3R-MoSe2 [R3m], +2% biaxial strain in the (0001) plane by PBE+D3(BJ) → static permittivity 15.6; vs experiment: unstrained MoSe2 (2H, P63/mmc): static permittivity 17.8 (in the basal plane, infrared reflectivity)
KTe2Se6 [R-3m] by DFT-PBEsol → volume 33.3 Å³/atom
Ba1 O6 Ru2 Sr1 [No. 225], -3% isotropic strain within the (001) plane by DFT-PBE (remark: doubtful) → net moment 0.25 μB/atom
sodium hydrogen sulfide [No. 160] by TPSS (remark: doubtful: it includes the strain energy of another functional's geometry) → energy relative to the Pbcm structure -7.39 meV/atom
As4 Br3 P3, nanosheet by revTPSS (remark: doubtful) → ionization energy 5.47 eV
Al1 Ga1 In2 O6 [No. 187] by DFT (LDA) (remark: without LO-TO splitting) → top optical phonon 739 cm-1
Co1 Fe7 [No. 10], -3% [010] uniaxial strain by MEAM (force field) → volume 11.5 Å³/atom
ordered MoS0.75Te1.25 [No. 8], -1.5% [100] uniaxial strain by r2SCAN+rVV10 → longest distance from Mo to its first shell of neighbours 2.736 Å, mean transverse strain 0.130 %
Re2S3Te [P3m1], on the lattice of Nb2S3Te by PBE+D3(BJ) → density of states within about 0.2 eV of the Fermi level 0.872 states/eV per atom
In1 Sc1 Te3 [No. 156] by r2SCAN+D3(BJ) → mean electron mass 0.47 m_e
C1 P1 Ti1 W1 [No. 187], -0.5% [0001] uniaxial strain by DFT-PBEsol → calculated band gap 0.00 eV
Pb8 S3 Se3 Te2 [No. 6] by rev-vdW-DF2 (remark: doubtful) → hole mass (harmonic mean over directions) 0.267 m_e
Hf2 O6 Pb1 Sr1 [No. 123] by revPBE (remark: doubtful) → hole mass (harmonic mean over directions) 1.520 m_e
double perovskite barium yttrium tantalate [No. 225], -2% [110] uniaxial strain by PET-OMat-S (machine-learned potential) → volume 15.4 Å³/atom
Nb1 S4 Ti1 [No. 115] by MACE-MPA-0 (machine-learned potential) → elastic constant C44 2.11 GPa
GeSnC2 [P-6m2] by GW (G0W0@PBEsol) → calculated band gap 1.31 eV
antimony(III) fluoride [No. 62] by DFT-PBEsol (remark: doubtful) → hole mass (harmonic mean over directions) 3.382 m_e
cubic cadmium telluride, -0.75% isotropic strain within the (001) plane by PBEsol+D3 → calculated band gap 0.76 eV; vs experiment: unstrained CdTe (sphalerite, F-43m): band gap 1.5 eV (at Γ)
CdI2-type nickel dioxide, (0001)-plane biaxial strain: +1.5%, cell clamped out of plane by hybrid DFT (HSE06) → calculated band gap 2.24 eV
GaAlN2 [P3m1], -0.5% biaxial strain in the (0001) plane by CHGNet 0.3.0 (machine-learned potential) → energy relative to the unstrained cell 0.604 meV/atom, mean in-plane stress, positive in tension -1.639 GPa
Cu3AsS4 [Pmn21], +0.75% biaxial strain in the (001) plane by DFT-PBEsol → lattice constant a 7.388 Å, lattice constant b 6.410 Å, lattice constant c 6.061 Å, density 4.556 g/cm³, mean distance to the nearest neighbour 2.255 Å, shortest distance from Cu to its first shell of neighbours 2.251 Å; vs experiment: Cu3AsS4 (Pmn21): a = 7.399, b = 6.428, c = 6.145 Å (diffraction, on the paper's own axes); unstrained Cu3AsS4 (enargite, Pmn21): density 4.45 g/cm³ (specific gravity)
HfZr3O8 [Pmm2] by PBE0@PBE → calculated smallest direct gap 6.981 eV
Mg3ZnSi2O8 [R-3m] by rigid-ion Morse (force field) → volume 9.6 Å³/atom
Ce2 O6 Pb1 Sn1 [No. 146] by r2SCAN+rVV10 → calculated smallest direct gap 1.334 eV
B1 Ir3 Li3 Zr2 [No. 160] by PET-OMAD-S (machine-learned potential) → lowest optical phonon at the zone centre (negative if imaginary) 78.31 cm⁻¹
O4 Pb1 Ru1 [No. 65], at a pressure of 4 GPa by MACE-MPA-0 (machine-learned potential) → volume 12.7 Å³/atom
TaMnPb2Si2 [C2/m] by DFT-PBEsol → mean distance from the Ta site to its 10 nearest neighbours 2.826 Å
YAlO3 [P3m1] by SevenNet-l3i5 (machine-learned potential) → elastic constant C44 39.57 GPa, Poisson's ratio (Hill average) 0.292, longitudinal speed of sound in a polycrystal 5.653 km/s, transverse speed of sound in a polycrystal 3.064 km/s, elastic Debye temperature 437.4 K; vs experiment: YAlO3 (perovskite structure, Pnma): longitudinal speed of sound 8.12 km/s (polycrystal), transverse speed of sound 4.57 km/s (polycrystal)
Cs4 Se3 Si3 [No. 42] by DFT (r2SCAN) → volume 38.3 Å³/atom
AlB2-type HfB2 [P6/mmm], +1.5% uniaxial strain along [0001] by DFT-PBE → lowest optical phonon at the zone centre (negative if imaginary) 426.6 cm⁻¹
rhombohedral SbI3 [R-3], at 4 GPa by PBE+D3(BJ) → volume 34.1 Å³/atom; vs experiment: SbI3 (R-3) at ambient pressure: volume 42.20 Å³/atom (diffraction)
Ag2 Ba1 Pb2 Zr1 [No. 189], at a pressure of 2 GPa by r2SCAN+rVV10 → volume 24.8 Å³/atom